Calculated properties

NaSrAs (F-43m) was studied in BEEF-vdW, where its calculated largest spacing between adjacent energy levels near the Fermi level equals 1.324 eV and its calculated gap between the highest occupied and lowest unoccupied levels equals 1.324 eV.
Within RS-DDH, hexagonal InGaS₃ (P6₁) is found to have a calculated largest spacing between adjacent energy levels near the Fermi level of 3.428 eV and a calculated gap between the highest occupied and lowest unoccupied levels of 3.428 eV. Measurements on it find a band gap of 2.73 eV (imaging spectroscopic ellipsometry).
Within PBE0, an aluminum atom occupying a germanium lattice site (Al(Ge)) in tetragonal Zr₂TiGeO₈ (I4̄) (site fraction 1/4) is found to have a calculated largest spacing between adjacent energy levels near the Fermi level of 4.517 eV, a calculated gap between the highest occupied and lowest unoccupied levels of 0.000 eV, a net spin magnetization integrated over the cell of 1 Bohr magnetons and a highest spin magnetic moment among all atomic sites of 0.115 Bohr magnetons.
Within HLE17, orthorhombic Ca₂SnO₄ (Pbam) is found to have a calculated largest spacing between adjacent energy levels near the Fermi level of 3.738 eV and a calculated gap between the highest occupied and lowest unoccupied levels of 3.738 eV. Experimentally, it has a band gap of 5.05 eV.
Within PBEsol+D3(BJ), rhombohedral Ga₁₄CuTe₁₉ (R3) is found to have a calculated largest spacing between adjacent energy levels near the Fermi level of 0.401 eV and a calculated gap between the highest occupied and lowest unoccupied levels of 0.000 eV.
tetragonal Mg₂AgAlS₄ (I4̄2m) was studied in DFT-HSE06, where its calculated largest spacing between adjacent energy levels near the Fermi level equals 3.524 eV and its calculated gap between the highest occupied and lowest unoccupied levels equals 3.524 eV.
Within M05, a germanium atom occupying an aluminum lattice site (Ge(Al)) in monoclinic Al₂Te₅ (C2/m) (site fraction 1/10) (remark: doubtful) is found to have a calculated largest spacing between adjacent energy levels near the Fermi level of 1.331 eV and a calculated gap between the highest occupied and lowest unoccupied levels of 1.331 eV.
Zn substituting for Cd in BeCd2O3 (Cmc21) (1 in 16) was studied in DD-RSH-CAM, where its calculated largest spacing between adjacent energy levels near the Fermi level equals 3.368 eV and its calculated gap between the highest occupied and lowest unoccupied levels equals 3.368 eV.
monoclinic AgBO₂ (C2/m) was studied in r2SCAN+D4, where its calculated largest spacing between adjacent energy levels near the Fermi level equals 2.063 eV and its calculated gap between the highest occupied and lowest unoccupied levels equals 2.063 eV.
A neutral phosphorus self-interstitial (Pᵢ) in rhombohedral Al₈PAs₇ (R3) (64 atoms per supercell) was studied in DFT-HSE06, where its calculated largest spacing between adjacent energy levels near the Fermi level equals 0.722 eV, its calculated gap between the highest occupied and lowest unoccupied levels equals 0.722 eV, its net spin magnetization integrated over the cell equals 1 Bohr magnetons and its highest spin magnetic moment among all atomic sites equals 0.194 Bohr magnetons.
Within DFT-HSE06, orthorhombic Cd₄STe₃ (Pmm2) is found to have a calculated largest spacing between adjacent energy levels near the Fermi level of 1.380 eV and a calculated gap between the highest occupied and lowest unoccupied levels of 1.380 eV.
Within DFT-r2SCAN, a tellurium atom occupying a bromine lattice site (Te(Br)) (1-fold site) in orthorhombic MgInBr₃ (Pnma) (doped with 4.17% tellurium) is found to have a calculated largest spacing between adjacent energy levels near the Fermi level of 1.198 eV and a calculated gap between the highest occupied and lowest unoccupied levels of 0.411 eV.
A neutral Te-on-S antisite (site 1 of 3) in Cd4Hg2S5Te (C222) (24-atom cell) was studied in GW (G₀W₀@r2SCAN), where its calculated largest spacing between adjacent energy levels near the Fermi level equals 0.976 eV and its calculated gap between the highest occupied and lowest unoccupied levels equals 0.976 eV.
A neutral F interstitial in Mg2CuAs2O8 (P-1) (26-atom cell) was studied in DD-r2SCANH (remark: doubtful), where its calculated largest spacing between adjacent energy levels near the Fermi level equals 3.451 eV.
scheelite-type LuVO₄ (I4₁/a) was studied in r2SCAN0, where its calculated largest spacing between adjacent energy levels near the Fermi level equals 5.437 eV and its calculated gap between the highest occupied and lowest unoccupied levels equals 5.437 eV. In the lab, LuVO4 (I41/amd) shows a band gap of 3.87 eV (luminescence excitation spectra).
rhombohedral MgHfO₃ (R3̄) was studied in r2SCAN+D3(BJ)-ATM, where its calculated largest spacing between adjacent energy levels near the Fermi level equals 5.622 eV and its calculated gap between the highest occupied and lowest unoccupied levels equals 5.622 eV.
A neutral H interstitial in In2GaAl3As6 (P31m) (36-atom cell) was studied in DFT (LDA), where its calculated largest spacing between adjacent energy levels near the Fermi level equals 0.590 eV and its calculated gap between the highest occupied and lowest unoccupied levels equals 0.000 eV.
Within DFT-r2SCAN, a neutral Al-on-Ga antisite (site 2 of 2) in InGa4AlN6 (R3) (24-atom cell) is found to have a calculated largest spacing between adjacent energy levels near the Fermi level of 2.243 eV and a calculated gap between the highest occupied and lowest unoccupied levels of 2.243 eV.
Within HISS, a 2D slab of MnPt₃O₈ is found to have a calculated largest spacing between adjacent energy levels near the Fermi level of 3.564 eV, a calculated gap between the highest occupied and lowest unoccupied levels of 3.564 eV and a highest spin magnetic moment among all atomic sites of 2.895 Bohr magnetons.
Within PBE0+SOC, a lead atom occupying a tin lattice site (Pb(Sn)) in monoclinic Cu₂CdSnS₂Se₂ (C2) (site fraction 1/4) (remark: doubtful) is found to have a calculated largest spacing between adjacent energy levels near the Fermi level of 1.351 eV.
Within HSE12s, trigonal CdHgZnSe₃ (P3m1) is found to have a calculated largest spacing between adjacent energy levels near the Fermi level of 0.939 eV and a calculated gap between the highest occupied and lowest unoccupied levels of 0.939 eV.
Within M06-2X, CuSiO3 (Pmma) (remark: not the ground state; doubtful) is found to have a calculated largest spacing between adjacent energy levels near the Fermi level of 8.149 eV. In experiments on CuSiO3 (dehydrated dioptase, R-3), the band gap is 3.52 eV (powder, 300 K, UV-VIS reflectance).
An arsenic atom occupying a tellurium lattice site (As(Te)) in triclinic ZnGaAlSe₃Te (P1) (site fraction 1/5) was studied in DD-r2SCANH, where its calculated largest spacing between adjacent energy levels near the Fermi level equals 1.684 eV, its calculated gap between the highest occupied and lowest unoccupied levels equals 1.684 eV, its net spin magnetization integrated over the cell equals 1 Bohr magnetons and its highest spin magnetic moment among all atomic sites equals 0.440 Bohr magnetons.
tetragonal Cs₂SnBr₂Cl₄ (I4/mmm) was studied in evGW0@r2SCAN (remark: doubtful), where its calculated largest spacing between adjacent energy levels near the Fermi level equals 5.004 eV.